Simulation summary

ordered BaMg2Sb0.5As1.5 (No. 8) was studied in GGA-PBEsol, where its E_form equals -0.90 eV atom⁻¹.

WNbCN (No. 156) was studied in GGA-PBE, where its E_form equals -0.59 eV atom⁻¹.

Measurements on AlRh (Pm-3m) find a formation enthalpy of -212.7 kJ/mol (powder, direct synthesis calorimetry). B2 AlRh was studied in r2SCAN meta-GGA, where its E_form equals -1.17 eV atom⁻¹.

Within DFT-LDA, the Be-Pt compound Be5Pt (No. 216) is found to have an E_form of -0.49 eV atom⁻¹.

Ti4CN2 (No. 139) was studied in r2SCAN meta-GGA, where its E_form equals -1.48 eV atom⁻¹.

D022 Al3Nb (No. 139) was studied in PBE+rVV10L, where its E_form equals -0.43 eV atom⁻¹.

Within GGA-PBE, TiCoCu2 (P4mm) (remark: doubtful: it includes the strain energy of another functional's geometry) is found to have an E_form of -0.09 eV atom⁻¹.

Within MACE-MPA-0 (machine-learned potential), NbHfCN (No. 156) is found to have an E_form of -1.09 eV atom⁻¹.